Simulation summary

Task: estimate the r2SCAN0 result for monoclinic Rb2HgSe2 [C2/m] (on the lattice of Cs2HgSe2).
Answer: theoretical band gap 3.22 eV

Q: What does PET-OMat-S+D3(BJ) (machine-learned potential) give for orthorhombic In2AlAs3 [Imm2]?
A: The lowest optical phonon at the zone centre (negative if imaginary) is 50.45 cm⁻¹.

Task: estimate the GGA-PBEsol result for tetragonal K2O [P42/mnm].
Answer: volume 25.4 Å³ per atom
In the lab, K2O (Fm-3m) shows a volume of 22.22 Å³/atom (diffraction).

Task: estimate the r²SCAN result for cubic CoPO [P213].
Answer: mean electron mass 1.79 electron masses

Task: estimate the GGA-PBEsol result for orthorhombic ordered Cd0.75Mg0.25S0.5Se0.5 [Cmmm].
Answer: volume 20.5 Å³ per atom

Task: estimate the PET-MAD-S 1.6 (machine-learned potential) result for orthorhombic B4AlP3Sb2 [Imm2].
Answer: volume 15.6 Å³ per atom

Task: estimate the HLE17 result for tetragonal Co3AgAl4 [P4/mmm] (at 6 GPa).
Answer: density of states within about 0.2 eV of the Fermi level 0.491 states/eV per atom

Task: estimate the DFT-LDA result for cubic MnTiF6 [Fm-3m].
Answer: Poisson's ratio (Hill average) 0.358, longitudinal speed of sound in a polycrystal 6.788 km/s, transverse speed of sound in a polycrystal 3.196 km/s and elastic Debye temperature 436.8 K

Q: What does r²SCAN give for monoclinic CdV2Se4 [C2/m]?
A: The density is 6.256 g/cm³, the mean distance to the nearest neighbour is 2.541 Å, the lattice constant a is 14.40 Å, the lattice constant b is 3.477 Å, the lattice constant c is 6.094 Å and the β of the conventional cell is 112.7 °.

Task: estimate the DFT-LDA result for tetragonal Ca2Cu2BiSb [P-4m2].
Answer: elastic constant C33 133.9 GPa, elastic constant C44 39.31 GPa, Poisson's ratio (Hill average) 0.244, longitudinal speed of sound in a polycrystal 4.320 km/s, transverse speed of sound in a polycrystal 2.513 km/s and elastic Debye temperature 295.7 K

Task: estimate the HSE result for Cs4BiSbO5 [Cm].
Answer: theoretical smallest direct gap 3.858 eV and median energy of the optical transitions 8.697 eV

Task: estimate the MACE-MPA-0 (machine-learned potential) result for monoclinic Sc4SnBiTe2 [P2/m] (remark: without LO-TO splitting).
Answer: top optical phonon 198 cm⁻¹